Computed values

DFT-HSE06 run on B5SbAs4 [R3m], (11-20) surface, 6.9 Å film finished: electron affinity = 4.46 eV
optB86b-vdW run on RuSeTe(001) [P2₁/c], 12.3 Å slab finished: electron affinity = 4.33 eV
DFT-PBEsol run on AuNa₂RbO₂(100) [Pnnm], 11.2 Å slab finished: electron affinity = 2.03 eV
optB86b-vdW run on BPSe4 [I-4], (100) surface, 5.6 Å film finished: electron affinity = 4.37 eV
N12 run on TiNa₂TeO₆(112̄0) [R3̄], 8.1 Å slab finished: electron affinity = 4.61 eV
DFT-r2SCAN run on AgZnGaSe3 [Cm], (010) surface, 10.0 Å film finished: electron affinity = 4.03 eV
r²SCAN+rVV10 run on PdCs₂Te₂(100) [Immm], 4.1 Å slab finished: electron affinity = 3.11 eV
DFT (LDA) run on TiSn2S6 [R-3], sheet, 1 layer finished: electron affinity = 6.49 eV
r²SCAN+D3(BJ)-ATM run on ZnMgO₂(100) [P4̄m2], 8.1 Å slab finished: electron affinity = 3.31 eV
r²SCAN+SOC run on VBaF₆(112̄0) [R3̄], 3.7 Å slab finished: electron affinity = 5.35 eV
DFT-PBEsol run on ZnHgMgS₃(100) [Imm2], 7.9 Å slab finished: electron affinity = 4.28 eV
HISS+SOC run on TlLi₂Cl₃, film, in (010) orientation,, slab thickness of about 8 Å, indexed in the ordered cell, Tl atoms nearest the surface replaced with In finished: electron affinity = 2.77 eV
r²SCAN+D4 run on Cd₃SSeTe(010) [Cc], 11.3 Å slab finished: electron affinity = 4.19 eV
DFT (LDA) run on GeS [R3m], (11-20) surface, 5.6 Å film finished: electron affinity = 4.18 eV; vs measured: GeS (Pnma): electron affinity = 4.11 eV (photoemission ionisation energy minus band gap)
HSE06@PBE run on ZnTe(101̄0) [P6₃mc], 3.7 Å slab finished: electron affinity = 3.22 eV; vs measured: ZnTe (F-43m): electron affinity = 3.5 eV (approximate value)
DFT-HSE06 run on SnMnSb₂O₈(010) [Cmmm], 6.8 Å slab (remark: not the ground state; doubtful) finished: electron affinity = 5.77 eV
DFT-r2SCAN run on Cs2ScAgF6 [Fm-3m], (110) surface, 12.6 Å film finished: electron affinity = 2.95 eV
DFT-r2SCAN run on ScInSb6Se8Te4, sheet (remark: doubtful) finished: electron affinity = 5.10 eV
MS0 run on RhClI2 [C2/m], sheet, 1 layer finished: electron affinity = 4.17 eV
HSE03 run on Bi₂AcLi₂Rb(112̄0) [P3̄m1], 7.3 Å slab finished: electron affinity = 2.77 eV
DFT-PBEsol run on Tl₃AgTe₂(010) [P2₁/c], 11.1 Å slab finished: electron affinity = 3.80 eV
DFT-PBEsol run on GaIn₄P₅(100) [I4̄m2], 8.2 Å slab finished: electron affinity = 4.04 eV
DFT-PBEsol run on NbFeSr₂O₆(010) [P2₁/c], 5.6 Å slab (remark: not the ground state) finished: electron affinity = 3.06 eV
TM run on TlPbCsCl₆(112̄0) [P312], 14.4 Å slab finished: electron affinity = 4.74 eV
DFT-PBEsol run on Cd₅SSeTe₃(010) [Cm], 4.4 Å slab finished: electron affinity = 3.56 eV
DFT-PBEsol run on CrLiGe₂O₆(001) [C2/c], 10.2 Å slab finished: electron affinity = 5.17 eV
HISS run on α-AgVO3 [C2/c], (001) surface, 5.3 Å film finished: electron affinity = 4.65 eV
DFT-PBEsol run on Cd₃Mg₂S₃Se₂(100) [Imm2], 6.2 Å slab finished: electron affinity = 3.93 eV
DFT-PBEsol run on Ba2YTaO6 [I4/m], (100) surface, 11.8 Å film finished: electron affinity = 2.26 eV
DFT-PBEsol run on Na₂CN₂(100) [C2/m], 7.1 Å slab finished: electron affinity = 1.77 eV
DFT (LDA) run on BiInSb2Se6 [Cm], sheet, 2 layers (remark: doubtful) finished: electron affinity = 5.01 eV
EV93 run on Sc₂Te₃(112̄0) [R3̄], 3.5 Å slab finished: electron affinity = 3.77 eV